DFT results

DFT (PBE) run on beta′-CuZn, at p = 10 GPa finished: average volume per atom = 12.1 A^3/atom; vs measured: CuZn (Pm-3m) at ambient pressure: volume 12.77 Å³/atom (diffraction)
MACE-MPA-0 (machine-learned potential) run on CsVMo2O8 in P-3m1, at 2 GPa finished: average volume per atom = 19.1 A^3/atom; vs measured: CsVMo2O8 (P-3m1) at ambient pressure: volume 18.45 Å³/atom (diffraction)
PBE+D3(BJ) run on trigonal Ga1 In3 Se2 Te2 in P3m1, No. 156, (0001) biaxial strain, ε = +0.5% finished: average volume per atom = 31.3 A^3/atom
PET-OMAD-S (machine-learned potential) run on orthorhombic Nb1 Si2 Zr1 in Pmmm, No. 47, at p = 2.5 GPa finished: average volume per atom = 16.2 A^3/atom
LAK run on 3C-SiC in F-43m finished: average volume per atom = 10.4 A^3/atom; vs measured: volume 10.35 Å³/atom (diffraction)
rev-vdW-DF2 run on rhombohedral As1 P1 Pb1 Si1 in R3m, No. 160 finished: average volume per atom = 23.5 A^3/atom
DFT-LDA run on tetragonal Al1 As2 Ga2 P1 in I-4m2, No. 119, (100) biaxial strain, ε = -3.6% finished: average volume per atom = 20.6 A^3/atom
r2SCAN meta-GGA run on orthorhombic Hf1 O5 W1 in Pmn21, No. 31, (100) biaxial strain, ε = +2% finished: average volume per atom = 14.6 A^3/atom
r2SCAN meta-GGA run on monoclinic C7 Ge1 Si8 in Pm, No. 6 finished: average volume per atom = 11.4 A^3/atom
PBE+D3(BJ) run on LiAgSe in P4/nmm finished: average volume per atom = 17.4 A^3/atom
MACE-MPA-0 (machine-learned potential) run on hexagonal hafnium disilicide in P6/mmm, No. 191 finished: average volume per atom = 16.9 A^3/atom; vs measured: HfSi2 (Cmcm): volume 16.23 Å³/atom (diffraction)
r2SCAN meta-GGA run on marcasite iron disulphide, (001) biaxial strain, ε = +1.5% finished: average volume per atom = 13.8 A^3/atom; vs measured: unstrained FeS2 (Pnnm): volume 13.61 Å³/atom (diffraction)
PET-OMat-S (machine-learned potential) run on hexagonal Fe2 Mo1 in P63/mmc, No. 194 finished: average volume per atom = 12.2 A^3/atom
PET-OMat-S (machine-learned potential) run on hexagonal Mg3 Pb1 in P63/mmc, No. 194 finished: average volume per atom = 24.1 A^3/atom
WC run on rhombohedral Co1 In2 Li4 Zn1 in R3m, No. 160, (10-10) biaxial strain, ε = -1.6% finished: average volume per atom = 15.0 A^3/atom
PET-OMAD-S (machine-learned potential) run on γ-tungstic oxide finished: average volume per atom = 13.8 A^3/atom; vs measured: volume 13.22 Å³/atom (diffraction)